According to PBE0, ordered Ga$_{0.5}$Sc$_{0.5}$N in P$\bar{4}$m2 has a calculated bandgap energy of 3.88 eV.
At the Stillinger-Weber (force field) level, ordered Hg$_{0.5}$Zn$_{0.5}$Se$_{0.5}$Te$_{0.5}$ in P3m1 (biaxially strained by +1.5% in the (11$\bar{2}$0) plane) shows a min. optical phonon freq. at Γ (imag. as negative) of 55.84 1/cm.
According to LDA, diamond-cubic germanium (at 3 GPa) has a calculated bandgap energy of 0.00 eV.
According to SevenNet-l3i5 (machine-learned potential), W2MoSi6 in C2/m (+1.2% uniaxial strain along [001]) has an atomic volume of 13.7 Å³/atom.
According to PBE+D3(BJ), Sr$_{2}$CuO$_{2}$Br$_{2}$ in I4/mmm (uniaxially strained by +1.5% along [001]) has an atomic volume of 19.5 Å³/atom. Experiment gives unstrained Sr2CuO2Br2 (I4/mmm) a volume of 19.50 Å³/atom (diffraction).
At the PET-OMat-S (machine-learned potential) level, NiFe in P$\bar{6}$m2 shows a formation enthalpy of 0.00 eV per atom.
According to PW91, ordered Hf$_{0.25}$Zr$_{0.75}$S$_{2}$ in P$\bar{4}$m2 has an orientationally averaged effective hole mass (harmonic average) of 0.392 m₀.
According to PBE, ordered Si$_{0.5}$Sn$_{0.5}$ in C2/c has a calculated smallest direct gap of 0.435 eV.
According to PBE, ScMnNi$_{4}$In$_{2}$ in R$\bar{3}$m (biaxially strained by +1.5% in the (0001) plane) has a calculated bandgap energy of 0.00 eV.
According to SevenNet-l3i5 (machine-learned potential), Zr$_{5}$Al$_{2}$C$_{3}$ in R$\bar{3}$m has a Voigt–Reuss–Hill shear modulus of 73.23 GPa, a Young's modulus (Voigt–Reuss–Hill average) of 184.8 GPa, an elastic constant C$_{11}$ of 237.3 GPa, an elastic constant C$_{12}$ of 86.08 GPa, an elastic constant C$_{13}$ of 80.99 GPa and an elastic constant C$_{33}$ of 198.2 GPa.
At the LDA level, h-boron nitride in P6$_{3}$/mmc (at 3 GPa) shows an atomic volume of 8.1 Å³/atom. In the lab, BN (P63/mmc) at ambient pressure shows a volume of 9.04 Å³/atom (diffraction).
At the GFN1-xTB (tight binding) level, zinc-blende AlAs in F-43m (-1% biaxial strain in the (111) plane) shows a strain energy of 1.778 meV per atom and a mean biaxial stress (tension positive) of -1.335 GPa.
At the LDA level, ordered W$_{0.5}$Mo$_{0.5}$S$_{2}$ in Pm (biaxially strained by +1% in the (001) plane) (remark: doubtful) shows a CBM effective mass of 0.61 m₀.
According to PBE, ordered In$_{0.5}$Ga$_{0.5}$P$_{0.5}$As$_{0.5}$ in Pmm2 has a min. optical phonon freq. at Γ (imag. as negative) of 64.73 1/cm.
At the PBE level, BaPbTiSnO6 in Ama2 shows an energy relative to the ordered Imm2 structure of 0.510 meV per atom.
According to PBEsol, Sc2Hf2Al3 in P6/mmm has an electronic DOS in a window of about ±0.2 eV centered on the Fermi energy of 0.831 states/eV per atom.
According to MACE-MPA-0 (machine-learned potential), Mn$_{3}$Co$_{3}$Sn$_{2}$ in P$\bar{4}$m2 (biaxially strained by -2.4% in the (001) plane) has an atomic volume of 13.7 Å³/atom.
According to PBEsol, antiperovskite La$_{3}$InN has a Hill-averaged Poisson ratio of 0.240, a longitudinal wave velocity of the polycrystalline aggregate of 4.471 km s⁻¹, a v$_{t}$ (polycrystal) of 2.615 km s⁻¹ and a Debye characteristic temperature from elastic data of 289.9 K.
At the r2SCAN level, Ag2TaNbO6 in C2 shows a formation enthalpy of -2.14 eV per atom.
At the PBE level, La2Ru6InSi3 in Pmm2 (+1.5% uniaxial strain along [001]) shows an electronic DOS in a window of about ±0.4 eV centered on the Fermi energy of 0.805 states/eV per atom.
At the GW (G0W0@PBE) level, ordered Ge$_{0.5}$Si$_{0.5}$O$_{2}$ in Cmmm (at 6 GPa) shows a calculated smallest direct gap of 6.054 eV.
At the CHGNet 0.3.0 (machine-learned potential) level, zeta phase FeZn$_{13}$ shows an atomic volume of 14.6 Å³/atom. When it is measured, the volume is 14.66 Å³/atom (293 K, diffraction).
At the PBEsol level, CdScAlO$_{4}$ in R3m (remark: doubtful) shows an orientationally averaged effective hole mass (harmonic average) of 1.873 m₀.
According to r2SCAN, ordered Co$_{2}$Si$_{0.75}$Ge$_{0.25}$ in Pm (FM state) has a magnetic moment of 0.51 μB per atom.